At the hybrid DFT (HSE06) level, the (100) surface of Sc2MoGa5 (I4mm) (12.3 Å film) shows a calculated Eg of 0.00 eV.

According to hybrid DFT (HSE06), MgHf2C (R-3m) has a density of states N(E) averaged over approximately EF ± 0.2 eV of 0.358 states/eV per atom and a mean Fermi speed of 4.526 10⁵ m/s.

At the DFT-PBEsol level, Rh4ScSn7 (Imma) (mid pair) shows a density of states N(E) averaged over approximately EF ± 0.4 eV of 0.439 states/eV per atom and a pair interaction energy E_int (negative values indicate attraction) of 0.252 eV.

According to DFT-PBEsol, the CrRu3 (0001) surface (P6_3/mmc) (film thickness 10.6 Å) has a surface energy σ of 2.90 J/m^2.

According to DFT-PBEsol, the (001) surface of Pd2AsSe (P21/c) (8.5 Å film) has a density of states N(E) averaged over approximately EF ± 0.2 eV of 0.508 states/eV per atom.

At the DFT (r2SCAN) level, a (100)-oriented film of MgBiS2Br (roughly 13 angstroms thick, using the ordered phase's crystallographic axes, outermost bismuth atoms replaced by indium) shows an EA of 3.62 eV.

At the MVS level, a neutral O interstitial in Li3NbO4 (Pmn21) (32-atom cell) shows a calculated widest DOS gap near the Fermi level EF of 4.723 eV and a calculated ε(lowest unoccupied) − ε(highest occupied) of 4.723 eV.

At the DFT (LDA) level, the Pt2AuSn4 (10-11) surface (R-3m) (film thickness 11.3 Å) (remark: doubtful: it includes the strain energy of another functional's geometry) shows a surface energy σ of 0.83 J/m^2.

At the DFT (r2SCAN) level, a neutral Y vacancy defect in Y2MnNiO6 (C2/m) (40 atoms/cell) shows an average outward movement of the atoms coordinating the defect site of 0.279 Å and a greatest distance moved by any host atom of 0.318 Å.

At the DFT-PBEsol level, Pb substituting for Rh in B2 RhAl (Pm-3m) (1 in 16) shows a density of states N(E) averaged over approximately EF ± 0.4 eV of 0.407 states/eV per atom.

According to r²SCAN+D3(BJ)-ATM+SOC, Y2Ag2Ga3 (C2/m) has a volume per atom of 19.9 Å^3/atom.

According to WC, the (110) surface of MgInBi (F-43m) (9.9 Å film) has a calculated Eg of 0.00 eV.

According to DFT-PBEsol, Ba4AuPSeS (Pm) (remark: doubtful: the gap is so narrow that the bands may be inverted) has a conduction-band effective mass of 1.08 m_0.

At the DFT (r2SCAN) level, the (100) surface of GeO2 (Pnma) (9.7 Å film) shows an EA of 4.07 eV.

At the r²SCAN+SOC level, La3P2S (P-3m1) shows a density of states N(E) averaged over approximately EF ± 0.2 eV of 0.299 states/eV per atom.

According to hybrid DFT (HSE06), a neutral Te-on-Se antisite defect (site 2 of 2) in a sheet of ReSeTe (36 atoms/cell) (remark: doubtful) has an EA of 3.68 eV.

At the r²SCAN+rVV10 level, the Co5Pd3 (11-20) surface (R3m) (film thickness 3.9 Å) shows a work function φ of 4.54 eV.

At the PET-OMat-S (machine-learned potential) level, Ag on the Pt site in Pt2PdSi4 (R-3m) (1 of 8 replaced) shows an energy of substitution of 2.64 eV.

At the r²SCAN-L level, fluorite-type PtSn2 (Fm-3m) shows a volume per atom of 23.3 Å^3/atom. In the lab, it shows a volume of 22.19 Å³/atom (diffraction).

According to DFT (r2SCAN), the (010) surface of FeCr2S4 (C2/m) (6.2 Å film) has a density of states N(E) averaged over approximately EF ± 0.2 eV of 0.321 states/eV per atom, a spin polarization near the Fermi level of 21.85 % and a highest spin magnetic moment among all atomic sites of 2.900 Bohr magnetons.

According to HSE12s, the BaZrN2 (100) surface (P4/nmm) (film thickness 8.3 Å) has an EA of 1.16 eV.

At the vdW-DF2 level, Ca2Pd3Pt3Al4 (Cmmm) shows a calculated Eg of 0.00 eV.

According to hybrid DFT (HSE06), a neutral Li interstitial in Sr2MgS3 (P-3m1) (24-atom cell) has a calculated widest DOS gap near the Fermi level EF of 3.422 eV and a calculated ε(lowest unoccupied) − ε(highest occupied) of 0.000 eV.

According to hybrid DFT (HSE06), a (100) film of ZrNb2C2 (about 10 Å thick (on the ordered crystal's own axes), with Ge for the outermost C) has a calculated Eg of 0.00 eV.